Simulation summary

a (010)-oriented ordered Hf0.5Zr0.5O2 surface (Pc) (5.0 Å thick film) was studied in HSE06@PBE, where its calculated E_g (direct) equals 5.329 eV.

ordered HfMo0.5W0.5O5 (Cm) was studied in SCAN, where its hole conductivity effective mass (directional harmonic mean) equals 2.049 mₑ.

NaCl-type strontium monoselenide was studied in PET-OMAD-S (machine-learned potential), where its volume equals 30 Å3/atom. When it is measured, the volume is 30.23 Å³/atom (diffraction).

Within r2SCAN+D3(BJ), a 2D sheet of PbGa2GeTe2 (C2/m) (1L nanosheet) is found to have an ionization potential of 4.5 eV.